K4Au6S5 (P-62c): theory against experiment

Volume. Calculations give 25.82 Å³/atom with r2SCAN+rVV10 and 25.95 Å³/atom with GGA-PBEsol. Experiment gives 26.39 Å³/atom (diffraction).